orthorhombic AuMnTlS2 (Cmme) was studied in r²SCAN shifted to the HSE06 gap, where its na(589 nm) equals 3.62, its refractive index along the b axis at 589 nm equals 3.31 and its refractive index for 589 nm light polarised parallel to the c-axis equals 3.34.
Ir3Sn7 (Im-3m) was studied in r²SCAN, where its atomic volume equals 20.9 Å³/atom. When it is measured, the volume is 20.45 Å³/atom (diffraction).
trigonal PuSrCsBr6 (P-31c) was studied in r²SCAN+U, where its bromine 4p band centre (filled states only, valence band top at zero) equals -1.91 eV.
Within r²SCAN, hexagonal SnMn4Sb3 (P-6m2) is found to have a C11 of 100 GPa, a C12 of 49.0 GPa, a C13 of 31.8 GPa, a C33 of 78.1 GPa and a C44 of 51.0 GPa.